First-principles data

Formula  Symmetry  Case  observed  Functional  Remark  Result
hexagonal NbCoB  P-62m  spin polarisation off  -  r2SCAN meta-GGA  -  cell volume per atom 10.8 Å³/atom
trigonal LiBiSe2  P3m1  -  -  HSEsol  -  calculated electronic band gap 1.77 eV
tetragonal YBeSi  I-4m2  -  -  r2SCAN meta-GGA  -  E_form -0.61 eV/atom
beta-strontium hafnium sulfide  -  -  -  HSE06, on r2SCAN's cells  -  dE_g/dP (HSE06) -12 meV per GPa; volume deformation potential aV of the HSE06 gap 0.94 eV
zinc-blende cobalt monoxide  -  -  -  HSE06 hybrid DFT  -  calculated minimum direct energy gap 2.52 eV
cubic rhodium aluminide  P2_13  -  RhAl (Pm-3m): density = 8.1 g/cm³ (X-ray)  r2SCAN meta-GGA  -  calculated density 7.85 g/cm^3; formation energy with respect to competing phases 184 meV/atom; crystal binding energy relative to isolated atoms 5.50 eV/atom; DOS at EF 0.16 per eV per atom
monoclinic WCo2B3  P2_1/m  -  -  r2SCAN meta-GGA  the magnetic order is undecided  magnetic moment per atom 0.00 μB/atom
orthorhombic CsBaCl3  Imma  -  -  r2SCAN+rVV10  -  calculated electronic band gap 5.64 eV
monoclinic KMg(CO3)(HCO3)·H2O  P2_1/c  -  -  PBE0  -  calculated electronic band gap 7.47 eV
antifluorite dipotassium telluride  -  -  -  HSE06 hybrid DFT  -  calculated minimum direct energy gap 3.05 eV
hexagonal LaRhSb  P6_3/mmc  -  -  r2SCAN meta-GGA  -  cell volume per atom 25.1 Å³/atom
LiGaSi  P63mc  -  LiGaSi (F-43m): volume = 18.83 Å³/atom (diffraction)  a learned potential, on a structure that the potential relaxed and DFT didn't  -  V_MLIP (MLIP-relaxed geometry, not DFT-relaxed) 16.26 Å³/atom; MLIP formation energy (MLIP-relaxed structure, no DFT relaxation) -0.223 eV/atom; ΔE_MLIP vs. competing phases (MLIP-relaxed, not DFT-relaxed) 2 meV/atom
orthorhombic Rh2Sb  Pnma  -  -  r2SCAN meta-GGA  -  magnetic moment per atom 0.00 μB/atom
antiperovskite Ca3SbN  -  -  -  AFQMC on cohesion (with the RPA's size correction)  -  auxiliary-field QMC cohesive energy E_coh 3.82 eV/atom; relative correlation contribution to the cohesive energy 44 %
orthorhombic Ta4NbB4  Immm  -  -  DFT (PBE)  -  magnetic moment per atom 0.00 μB/atom
orthorhombic Cs10Pd3Pt2  Immm  -  -  DFT (PBE)  -  calculated density 4.56 g/cm^3; formation energy with respect to competing phases 36 meV/atom; crystal binding energy relative to isolated atoms 1.94 eV/atom